First-principles data

When Nb$_{3}$VB$_{4}$ (Pc) is calculated with HSE12s, the calculated E$_{gap}$ is 0.00 eV.

When a C$_{\mathrm{i}}^{0}$ center in Y$_{6}$Rh$_{5}$Ga (C2/m) (24-atom supercell) is calculated with r2SCAN meta-GGA, the greatest distance moved by any host atom is 0.381 Å.

We ran DFT (PBEsol) on MgY$_{2}$Sn$_{9}$ (P4/mmm) and found that its electronic DOS in a window of about ±0.4 eV centered on the Fermi energy is 0.483 states/eV per atom.

We ran HSE12s on the (010) surface of Cu2GeS3 (Fdd2) (11.2 Å film) and found that its calculated minimum vertical band gap is 1.703 eV. In the lab, bulk Cu2GeS3 (Cc) shows a band gap of 1.65 eV (powder, 295 K, quantum-efficiency edge).

We ran r²SCAN+D3(BJ)-ATM on Sr$_{2}$AuIn$_{3}$ (Cm) and found that its electronic DOS in a window of about ±0.4 eV centered on the Fermi energy is 0.432 states/eV per atom.

When a Zn$_{\mathrm{Co}}$ center in filled skutterudite Co$_{4}$SnSb$_{12}$ (1/8 substitution) is calculated with DFT (PBEsol), the electronic DOS in a window of about ±0.4 eV centered on the Fermi energy is 0.429 states/eV per atom.

When Ti$_{4}$Rh$_{5}$Al (P4/mmm) is calculated with BEEF-vdW (remark: doubtful: it includes the strain energy of another functional's geometry), the formation energy from the elements is -0.80 eV per atom.

When an In$_{\mathrm{Pd}}$ center in ScZr$_{2}$PdCu$_{2}$Al$_{3}$ (Amm2) (1/4 substitution) is calculated with HSEsol, the electronic DOS in a window of about ±0.4 eV centered on the Fermi energy is 0.458 states/eV per atom.

We ran r²SCAN+D3(BJ) on a V$_{\mathrm{Al}}^{0}$ center in Sc$_{2}$GaAlN$_{4}$ (I-4) (32-atom supercell) and found that its M$_{tot}$ per cell is 1 μ_B and its largest local spin magnetic moment μ$_{spin}$ is 0.196 μ_B.

When a La$_{\mathrm{Lu}}$ center in LuMoO$_{4}$ (C2/c) (1/4 substitution) is calculated with vdW-DF, the electronic DOS in a window of about ±0.4 eV centered on the Fermi energy is 0.280 states/eV per atom, the spin polarization ratio near the Fermi energy is 81.92 %, the M$_{tot}$ per cell is 3.976 μ_B and the largest local spin magnetic moment μ$_{spin}$ is 0.759 μ_B.

When vanadium replacing Mo in TaNbMoCr (F-43m) (1/8 substitution) is calculated with r²SCAN+SOC, the electronic DOS in a window of about ±0.4 eV centered on the Fermi energy is 0.966 states/eV per atom.

When Ba$_{6}$SnGeO$_{2}$ (Fm-3m) is calculated with DFT-LDA, the bulk modulus is 46 GPa.

We ran HSE06 hybrid DFT on a neutral S vacancy (next to 2 Mo and 1 W) in a sheet of WMoS2Te2 (36-atom cell) (remark: doubtful) and found that its IP is 4.41 eV.

When a (1 0 0) slab of Nb$_{6}$MoCr (I4/mmm) (4.5 Å thick film) is calculated with SevenNet-0 (machine-learned potential), the E$_{surf}$ is 2.30 J m-2.

We ran PBEsol+DMFT on a Cr$_{\mathrm{Mn}}$ center in L21 MnCo$_{2}$Ge (with 12.5% chromium) and found that its largest screened d-shell local moment in the paramagnetic phase is 3.377 μ_B and its highest instantaneous on-site magnetic moment of the d electrons is 3.563 μ_B.

We ran HSE06 hybrid DFT on a (0 0 1) slab of tolovkite (IrSbS) (9.0 Å thick film) and found that its calculated E$_{gap}$ is 0.81 eV.